Simulation summary

* Li12BiSb3 in Pm-3m: DFT-r2SCAN calculated band gap Eg 0.87 eV
* Cs2SeF2Cl4 in I4/mmm: DFT-HSE06 calculated band gap Eg 3.39 eV
* Sn5GeSi3C in Cm, at 1.5 GPa: DFT (LDA) calculated band gap Eg 0.00 eV
* wurtzite aluminum phosphide in P6_3mc, (0001)-plane biaxial strain: -0.8%: DFT-PBEsol calculated band gap Eg 1.83 eV [observed: unstrained AlP (F-43m): band gap 2.42 eV (298 K)]
* ScAlN2 in R3m, (11-20)-plane biaxial strain: -1%: LAK calculated band gap Eg 3.62 eV
* Mo4GeSn3 in P-43m: DFT-HSE06 calculated band gap Eg 0.00 eV
* CdHg3S4 in R3m, at 0.5 GPa: HSE12 calculated band gap Eg 1.02 eV
* Si7C in I-42m, at 7.5 GPa: DFT (LDA) calculated band gap Eg 0.21 eV
* W2PtIr in Amm2: DFT-HSE06 calculated band gap Eg 0.00 eV
* Zn4AuCu in P4/mmm: DFT-r2SCAN calculated band gap Eg 0.00 eV
* InAlP2 in P-4m2, (001)-plane biaxial strain: +1%: DFT-r2SCAN calculated band gap Eg 2.00 eV [observed: Al0.5In0.5P (alloy, F-43m): smallest direct gap 2.69 eV (film, 5 K)]
* chalcopyrite silver gallium selenide: PBE0 calculated band gap Eg 2.02 eV [observed: band gap 1.83 eV]